Calculated properties

formula & symmetry & functional & remark & net magnetization [μB/atom] & lab value \\
\hline
Fr$_{5}$Co$_{2}$O$_{7}$ & Fmmm & r²SCAN+U & - & 0.00 & - \\
TlBSe$_{3}$ & Cc & r²SCAN+rVV10 & - & 0.00 & - \\
LiCa$_{4}$MnOs$_{2}$O$_{12}$ & P2$_{1}$/c & r²SCAN+U & - & 0.00 & - \\
CuAu-ordered CuGaS$_{2}$ & P-4m2 & r²SCAN & - & 0.00 & - \\
K$_{5}$ScO$_{2}$F$_{4}$ & P-3m1 & r²SCAN & - & 0.00 & - \\
BeMnF$_{4}$ & I-4 & GGA-PBE & - & 0.00 & - \\
Na$_{4}$CuP$_{2}$ & R-3m & r²SCAN & - & 0.11 & - \\
Na$_{2}$CaTa$_{2}$O$_{7}$ & I4/mmm & r²SCAN+rVV10 & - & 0.00 & - \\
CuZnMnVSe$_{4}$ & I-4 & r²SCAN+rVV10 & - & 0.88 & - \\
Fe2OF4 & I222 & r²SCAN+U & - & 0.00 & - \\
WNi$_{6}$Al & P4/mmm & r²SCAN & - & 0.00 & - \\
Hf$_{3}$CO$_{4}$ & R-3m & r²SCAN & - & 0.00 & - \\
CrO & P2/c & r²SCAN+U & - & 0.00 & - \\
ZrSiO4 & I41/amd & HSE & - & 0.00 & - \\
Mg(OH)F & P2$_{1}$/m & vdW-DF3-opt2 & - & 0.00 & - \\
SrFeGaO4 & P2/m & r²SCAN+U+rVV10 & the magnetic order is undecided & 0.71 & - \\
Li$_{4}$BeZnGe$_{2}$ & P-6m2 & r²SCAN & - & 0.00 & - \\
EuS$_{2}$ & I4/mcm & r²SCAN+rVV10 & the magnetic order is undecided & 2.33 & - \\
Ra3Ba2Zr3O11 & P4mm & r²SCAN & - & 0.00 & - \\
RaCd$_{2}$As$_{2}$ & I4/mmm & HSE & - & 0.00 & - \\
CaAl$_{2}$SiO$_{6}$ & P2$_{1}$/c & r²SCAN & - & 0.00 & - \\
MnCoGe & P4/nmm & r²SCAN & the magnetic order is undecided & 1.53 & MnCoGe (orthorhombic TiNiSi-type, Pnma): saturation moment per atom 1.287 μB (literature measurement) \\
Ba$_{3}$Tm$_{2}$S$_{6}$ & Cmcm & HSE & 4f moments left out & 0.00 & - \\
CrH(NH$_{2}$)$_{2}$ & C2/c & r²SCAN+rVV10 & - & 0.00 & - \\